Calculated properties

Calculations on AlB2-type niobium diboride in P6/mmm with PBE yield a volume of 9.2 Å³/atom. Calculations on ScAlN2 in P-4m2 (on the lattice of GaAlN2) with LDA yield a computed band gap of 1.73 eV. Calculations on calcium nitride hydride (Ca<sub>2</sub>NH) in R-3m with PBEsol yield an energy of formation of -0.90 eV/atom. Calculations on BAs in P-6m2 with r²SCAN+rVV10 yield a mean electron mass of 0.35 m_e. In experiments on NaCl (Fm-3m), the shear modulus is 14.71 GPa (300 K), the Young's modulus is 40 GPa (rock salt), the C11 is 48.7 GPa (single crystal, 300 K), the C12 is 12.4 GPa (cubic, single crystal) and the C44 is 12.6 GPa (rock-salt, single crystal, 293 K). Calculations on rocksalt table salt in Fm-3m with PBE yield a shear modulus (Hill average) of 14.26 GPa, a Young's modulus (Hill average) of 35.64 GPa, an elastic constant C11 of 47.60 GPa, an elastic constant C12 of 11.82 GPa and an elastic constant C44 of 12.25 GPa. Experimentally, LiCl (Fm-3m) has a density of 2.1 g/cm³ (given as relative density) and a = 5.13 Å (rock-salt (B1), 298 K). With PBEsol, we obtain for B1 lithium chloride a density of 2.170 g/cm³, a mean distance to the nearest neighbour of 2.531 Å, a lattice constant a of 5.063 Å and a mean distance from the Li site to its 6 nearest neighbours of 2.531 Å. In experiments on unstrained C (Fd-3m), the thermal conductivity is 2200 W/(m K) (300 K). In experiments on unstrained C (diamond, Fd-3m), the thermal conductivity is 2000 W/(m K) and the thermal conductivity is 2000 W/(m K) (293 K). With PET-OMAD-S+D3(BJ) (machine-learned potential), we obtain for C in Fd-3m (-2% biaxial strain in the (001) plane) a mean lattice thermal conductivity at 300 K of 2463 W/(m K), a lattice thermal conductivity across the c axis at 300 K of 2450 W/(m K), a lattice thermal conductivity along the c axis at 300 K of 2488 W/(m K) and a mean lattice thermal conductivity at 300 K with a single isotope of each element of 3216 W/(m K). With PBE, we obtain for SbGa<sub>2</sub>AlN<sub>4</sub> in P-4m2 a computed band gap of 0.00 eV. Calculations on NiAs-type PtSn in P63/mmc with PBEsol yield a resistivity times mean free path, ρλ (in the basal plane) of 8.576 10⁻¹⁶ Ω m² and a resistivity times mean free path, ρλ (along c) of 16.05 10⁻¹⁶ Ω m². With PBE, we obtain for CsCl-type MgPd in Pm-3m a density of states within about 0.2 eV of the Fermi level of 0.458 states/eV per atom, a mean Fermi velocity of 7.900 10⁵ m/s, a Drude plasma energy (mean over directions) of 7.603 eV and a resistivity times mean free path, ρλ (mean over directions) of 8.043 10⁻¹⁶ Ω m². As measured, Re (P63/mmc) at ambient pressure has a = 2.76, c = 4.458 Å (293 K) and a density of 20.8 g/cm³ (298 K). With PBEsol, we obtain for hcp rhenium in P6<sub>3</sub>/mmc (at p = 5 GPa) a lattice constant a of 2.740 Å, a lattice constant c of 4.424 Å, a density of 21.51 g/cm³, a mean distance to the nearest neighbour of 2.719 Å, a shortest distance from Re to its first shell of neighbours of 2.719 Å and a longest distance from Re to its first shell of neighbours of 2.740 Å. Calculations on AgRu3 in I4/mmm with AM05 yield an energy of formation of 0.55 eV/atom. Experimentally, unstrained Al (Fm-3m) has a resistivity of 2.82 μΩ cm (300 K). With PBEsol, we obtain for face-centered cubic aluminum (uniaxial strain ε = +1% along [001]) a phonon-limited resistivity at 300 K of 2.4 μΩ cm. With PBEsol, we obtain for BeMg<sub>3</sub> in P6<sub>3</sub>/mmc (remark: doubtful: the cell and its end members may not have kept one structure) an energy of mixing from Be and Mg in the P63/mmc structure of 243.1 meV/atom. When NbN (Fm-3m) is measured, the plasma energy is 8.89 eV (film, Drude-Lorentz fit to a published dielectric function), the plasma energy is 10.6 eV (film, ellipsometry) and the plasma energy is 7.17 eV (film, 295 K, Drude-Lorentz fit to published optical spectra). With r²SCAN, we obtain for delta′-NbN in P63/mmc (+2% biaxial strain in the (0001) plane, other dimensions held) a density of states within about 0.2 eV of the Fermi level of 0.192 states/eV per atom, a mean Fermi velocity of 4.530 10⁵ m/s, a Drude plasma energy (mean over directions) of 3.149 eV, a Drude plasma energy (in the basal plane) of 2.946 eV, a Drude plasma energy (along c) of 3.521 eV and a resistivity times mean free path, ρλ (mean over directions) of 23.98 10⁻¹⁶ Ω m². Calculations on stishovite (SiO2) in P42/mnm (+2% uniaxial strain along [110]) with BKS (force field) yield an energy relative to the unstrained cell of 5.596 meV/atom and a uniaxial stress, positive in tension of 11.45 GPa. Experimentally, YSb (Fm-3m) has a volume of 29.28 Å³/atom (diffraction). Calculations on rocksalt yttrium antimonide with PBEsol yield a volume of 28.6 Å³/atom. With WC, we obtain for Ga<sub>2</sub>CuIr in P4/mmm (keeping the IrCuAl<sub>2</sub> lattice) a density of states within about 0.2 eV of the Fermi level of 0.330 states/eV per atom and a mean Fermi velocity of 5.469 10⁵ m/s. Calculations on VTiC<sub>2</sub> in P4/mmm with r²SCAN (remark: without LO-TO splitting) yield a top optical phonon of 684 cm-1. Calculations on L12 AuPd<sub>3</sub> in Pm-3m with PET-OMAD-S (machine-learned potential) yield a volume of 15.1 Å³/atom. With PET-OMAD-S (machine-learned potential), we obtain for CaCd in R-3m a Poisson's ratio (Hill average) of 0.269, a longitudinal speed of sound in a polycrystal of 3.635 km/s, a transverse speed of sound in a polycrystal of 2.045 km/s and an elastic Debye temperature of 226.6 K. With PET-OMAD-S (machine-learned potential), we obtain for zinc-blende BeS in F-43m (at 3 GPa) a volume of 13.7 Å³/atom. In experiments on unstrained LaTe (NaCl type, Fm-3m), the resistivity is 50 μΩ cm. Calculations on rocksalt lanthanum monotelluride (-3% biaxial strain parallel to (111)) with r²SCAN yield a resistivity from phonons at 300 K (in the basal plane) of 25.29 μΩ cm, a resistivity from phonons at 300 K (along c) of 24.87 μΩ cm, an electron-phonon coupling constant λ of 0.401 and an electrons' mean free path at 300 K of 6.029 nm. Calculations on Cu<sub>3</sub>In<sub>2</sub>YO<sub>6</sub> in C2/m with PBEsol yield an energy of formation of -1.59 eV/atom. With PBE, we obtain for α-hafnium (remark: without LO-TO splitting) a top optical phonon of 96 cm-1. With LDA, we obtain for AgNi<sub>3</sub>Mg<sub>4</sub>Sb<sub>4</sub> in P-43m (remark: doubtful) a density of states within about 0.4 eV of the Fermi level of 0.340 states/eV per atom. Calculations on zincblende aluminium phosphide in F-43m (-1% biaxial strain parallel to (001)) with r²SCAN yield a hole mass (harmonic mean over directions) of 0.368 m_e, an energy relative to the unstrained cell of 1.838 meV/atom and a mean in-plane stress, positive in tension of -1.437 GPa. Calculations on L12 YPt3 in Pm-3m (+2% biaxial strain in the (001) plane) with PET-OMAD-S (machine-learned potential) (remark: without LO-TO splitting) yield a top optical phonon of 197 cm-1. With PBE, we obtain for VNbC<sub>2</sub> in P3m1 (keeping the NbSiC<sub>2</sub> lattice) a density of states within about 0.2 eV of the Fermi level of 0.785 states/eV per atom and a mean Fermi velocity of 3.378 10⁵ m/s. Calculations on SnMg<sub>4</sub>Ge in P4/mmm with PET-OMAD-S (machine-learned potential) yield a transverse speed of sound in a polycrystal of 2.881 km/s and an elastic Debye temperature of 332.2 K. With PBEsol, we obtain for MoW in P2<sub>1</sub>/m (keeping the TiMo lattice) an electron-phonon coupling constant λ of 0.347 and an electrons' mean free path at 300 K of 14.32 nm. With AM05, we obtain for Cu<sub>2</sub>AgRh in P4/mmm (remark: without LO-TO splitting) a top optical phonon of 258 cm-1.